First-principles data

tetragonal Li2FeTe2 (P-4m2), +1% equibiaxial strain in (001) by DFT-r2SCAN (remark: not the ground state; doubtful: so small a gap may close between the k-points) → calculated energy band gap 0.1 eV
hexagonal VWN2 (P-6m2) by DFT (LDA) → calculated energy band gap 0.0 eV
orthorhombic Ag5CuSn2 (Pmm2) by DFT-PBE → distance from Sn to its farthest first-shell neighbor 3.076 Å
rhombohedral Ge4Si3 (R3m), -1.2% equibiaxial strain in (0001) by DFT-PBEsol (remark: doubtful: the gap is so narrow that the bands may be inverted) → hole effective mass (harmonic mean over directions) 0.130 m0
antifluorite Mg2Ge (Fm-3m), at p = 2 GPa by DFT-r2SCAN → hole effective mass (harmonic mean over directions) 0.212 m0, melting point 1515 K; vs experimental value: Mg2Ge (CaF2 type, Fm-3m) at ambient pressure: melting point = 1115 °C (congruent, thermal analysis); Mg2Ge (Fm-3m) at ambient pressure: hole mass = 0.31 m_e (quoted in a review)
ZrCu (Pm-3m), +1.5% biaxial strain in the (001) plane, other dimensions held by DFT-PBE → D(E) averaged from about 0.2 eV below to about 0.2 eV above EF 1.453 states/eV per atom, average electron speed at the Fermi level 2.807 10⁵ m/s, strain-induced change in total energy 4.141 meV/atom
cubic PtPdSi (F-43m), +1.5% equibiaxial strain in (001) by DFT-PBE → D(E) averaged from about 0.2 eV below to about 0.2 eV above EF 0.424 states/eV per atom, average electron speed at the Fermi level 7.068 10⁵ m/s, average of the two in-plane principal stresses (tension taken as positive) 2.499 GPa
A15 Nb3Sn by WC (remark: doubtful: it includes the strain energy of another functional's geometry) → ΔHf -0.2 eV atom⁻¹; vs experimental value: NbSn0.3333 (alloy, Pm-3n): formation enthalpy = -21.59 kJ/mol (298 K, Knudsen effusion mass spectrometry at high temperature)
rhombohedral MoSTe (R3m) by optB88-vdW → ΔHf -0.6 eV atom⁻¹
rhombohedral NaYF4 (R-3m), lattice parameters set to NaScF4 values by DFT-PBEsol → lowest zone-center optical phonon frequency (negative if imaginary) 121.5 cm⁻¹, mean clamped-ion dielectric constant 2.319, static refractive index n(0) averaged over directions 1.523, birefringence (ne − no) 0.016
orthorhombic GaAl2P3 (Cmc21), Cmc21 ordered phase, 33% dissimilar pairs by DFT-r2SCAN (remark: doubtful: it includes the strain energy of another functional's geometry) → ΔE relative to the Cm configuration -0.518 meV/atom
PtS2, two-dimensional crystal by DFT-PBE → calculated smallest direct gap 1.946 eV
CdHgI4 (P-4m2), -2.25% biaxial strain in the (001) plane by PBE+D3(BJ) → lowest zone-center optical phonon frequency (negative if imaginary) 14.37 cm⁻¹
tetragonal K2La2Zr3O10 (I4/mmm) by CHGNet 0.3.0 (machine-learned potential) (remark: without LO-TO splitting) → highest-frequency Γ mode without LO–TO splitting 732 cm⁻¹
AlBNP (P-6m2) by PET-OMat-S (machine-learned potential) (remark: doubtful: it includes the strain energy of another functional's geometry) → ΔHf 1.2 eV atom⁻¹
Pt3CoB4 (Pm) by DFT-PBEsol → ΔHf -0.1 eV atom⁻¹
trigonal ordered ZrS1.5Te0.5 (P3m1) by PBE+D3(BJ) → calculated density 4.744 g/cm3, ⟨dNN⟩ 2.610 Å, a 3.683 Å, cell length c 12.10 Å, mean Zr-site bond distance (CN = 6) 2.643 Å
monoclinic Sn2OF2 (C2/m), -1.6% equibiaxial strain in (100) by DFT-HSE06 → calculated energy band gap 3.2 eV
trigonal In2Ga3AlSb6 (P3m1) by SevenNet-l3i5 (machine-learned potential) → elastic stiffness constant C44 13.24 GPa, VRH Poisson's ratio 0.296, empirically estimated Vickers hardness 2.307 GPa, aggregate compressional wave velocity VP 3.202 km s⁻¹, isotropic aggregate VS 1.725 km s⁻¹, ΘD (elastic) 180.1 K
trigonal CoNi7Si4 (P-3m1), at p = 20 GPa by MACE-MPA-0 (machine-learned potential) → average volume per atom 10 Å³ per atom
TiNb2N3 (C2/m), +1.5% biaxial strain in the (001) plane, other dimensions held by DFT-PBEsol → ⟨dNN⟩ 2.142 Å, d_min(Ti–first shell) 2.108 Å, distance from Ti to its farthest first-shell neighbor 2.151 Å
orthorhombic Y3GeN3O2 (Fmm2), (001)-plane biaxial strain: +1.5%, cell clamped out of plane by HSE06@PBE → calculated energy band gap 3.6 eV
wurtzite SiGe (P63mc), +2.4% uniaxial strain along [11-20] by revPBE → lowest zone-center optical phonon frequency (negative if imaginary) 68.81 cm⁻¹
orthorhombic Pt3Cu (Pmmm), at p = 5 GPa by DFT-PBE → D(E) averaged from about 0.2 eV below to about 0.2 eV above EF 1.360 states/eV per atom